Simulation summary

## Ta<sub>2</sub>O<sub>5</sub> (010) surface (Pmmn, no. 59), 6.5 Å film
DFT (PBE) results
conduction band minimum below the vacuum level: 3.64 eV
observed: Ta2O5 (phase not stated): electron affinity = 3.3 eV

## SiGe<sub>5</sub>N<sub>8</sub> (Pm, no. 6), V<sub>Ge</sub><sup>×</sup> defect (site 4 of 5), 42-atom cell, from the pure elements
r2SCAN+D3(BJ) results
remark: doubtful: it includes the strain energy of another functional's geometry
ΔE<sub>f</sub>: 9.09 eV

## ZnMgSe<sub>2</sub> (10-10) surface (P6<sub>3</sub>mc, no. 186), 7.1 Å film
HSE06 hybrid DFT results
ionization potential: 6.49 eV

## Al<sub>6</sub>P<sub>3</sub>Sb<sub>2</sub>As (C2, no. 5)
DFT (PBE) results
remark: doubtful
electron band mass: 0.28 m₀

## WMoSSe<sub>3</sub> (P3m1, no. 156)
optB88-vdW results
computed largest energy gap near the Fermi level: 0.751 eV
computed energy separation between the highest filled and lowest empty states: 0.751 eV

## ScAlO3 perovskite (Pnma)
DFT (PBEsol) results
enthalpy of formation: -3.40 eV/atom

## In2GaSe3 (Cm)
PBE+D3(BJ) results
reciprocal of the direction-averaged inverse hole effective mass: 0.133 m₀

## Cu (111) surface, 8.2 Å film
DFT (PBE) results
WF: 4.77 eV
observed: work function = 4.94 eV (fcc, (111) face, photoemission spectral width with He I)

## Cu3Au-type Ir<sub>3</sub>Zr (111) surface, 9.2 Å film
BLYP results
remark: doubtful: it includes the strain energy of another functional's geometry
surface energy per unit area: 1.96 J/m^2

## rock salt RbCl (Fm-3m, no. 225)
LAK results
volume: 35.3 Å³/atom
observed: volume = 35.63 Å³/atom (diffraction)

## monoclinic TaLaO<sub>4</sub>
DFT (PBEsol) results
unit-cell parameter a: 7.624 Å
b-axis length: 5.533 Å
lattice parameter c: 7.789 Å
ρ<sub>calc</sub>: 7.908 g/cm3
mean NN distance: 2.029 Å
conventional unit-cell parameter β: 101.1 °
observed: a = 7.701, b = 5.561 Å (monoclinic P21/c, ceramic, powder XRD, on the paper's own axes)

## BaLaAlO4 (I4mm), neutral Al vacancy, 35-atom cell, from the pure elements
DFT (PBEsol) results
ΔE<sub>f</sub>: 10.78 eV

## AlGa<sub>2</sub>InO<sub>6</sub> (R3, no. 146), Pb<sub>Al</sub> defect, 1 in 4
LAK results
computed largest energy gap near the Fermi level: 1.618 eV
computed energy separation between the highest filled and lowest empty states: 0.267 eV

## TaSi<sub>2</sub> (001) surface (I4/mmm, no. 139), 4.1 Å film
DFT (PBEsol) results
surface energy per unit area: 2.26 J/m^2

## Y2AlSnSi2 (C2/m), (010) surface, 8.3 Å film
DFT (PBEsol) results
density of states N(E) averaged over approximately E<sub>F</sub> ± 0.2 eV: 0.441 states/eV per atom

## SnHfSe<sub>4</sub> (Pc, no. 7)
PET-MAD-S 1.6 (machine-learned potential) results
volume: 23.8 Å³/atom

## AlGaO<sub>3</sub> (R3, no. 146), Pb<sub>Ga</sub> defect (6-fold site), 1 in 8
DFT (PBE) results
computed largest energy gap near the Fermi level: 1.779 eV
computed energy separation between the highest filled and lowest empty states: 0.000 eV
observed: AlGaO3 (alloy, R-3c): band gap = 6.45 eV (film, XPS energy-loss onset)

## Al<sub>2</sub>AsP (P3m1, no. 156), V<sub>P</sub><sup>×</sup> defect, 36-atom cell, from the pure elements
DFT (PBEsol) results
remark: doubtful: it includes the strain energy of another functional's geometry
ΔE<sub>f</sub>: 4.07 eV

## CoIrTi<sub>2</sub> (P4/mmm, no. 123), V<sub>Co</sub><sup>×</sup> defect, 32-atom cell, from the pure elements
r2SCAN meta-GGA results
remark: doubtful: it includes the strain energy of another functional's geometry
ΔE<sub>f</sub>: 1.80 eV

## B<sub>2</sub>NP (11-20) surface (R3m, no. 160), 8.7 Å film
DFT (PBE) results
ionization potential: 4.83 eV

## InLi<sub>3</sub> (I4/mmm, no. 139), V<sub>In</sub><sup>×</sup> defect, 32-atom cell
r2SCAN meta-GGA results
mean radial displacement of the defect's first coordination shell (positive outward): 0.028 Å
maximum host-atom displacement: 0.097 Å

## Mo<sub>2</sub>NbTaO<sub>11</sub> (R3m, no. 160), two-dimensional crystal, 1 layer
PBE+D3(BJ) results
mean NN distance: 1.813 Å
z<sub>max</sub> − z<sub>min</sub> of the atomic positions: 9.184 Å
unit-cell parameter a: 5.690 Å

## Cd<sub>3</sub>ZnMg<sub>2</sub>O<sub>6</sub> (Cm, no. 8)
SevenNet-l3i5 (machine-learned potential) results
polycrystalline shear wave velocity: 2.404 km s⁻¹
Θ<sub>D</sub> (elastic): 330.8 K

## lonsdaleite Ge (10-10) surface, 10.4 Å film, hydrogen-capped
DFT (PBEsol) results
conduction band minimum below the vacuum level: 3.63 eV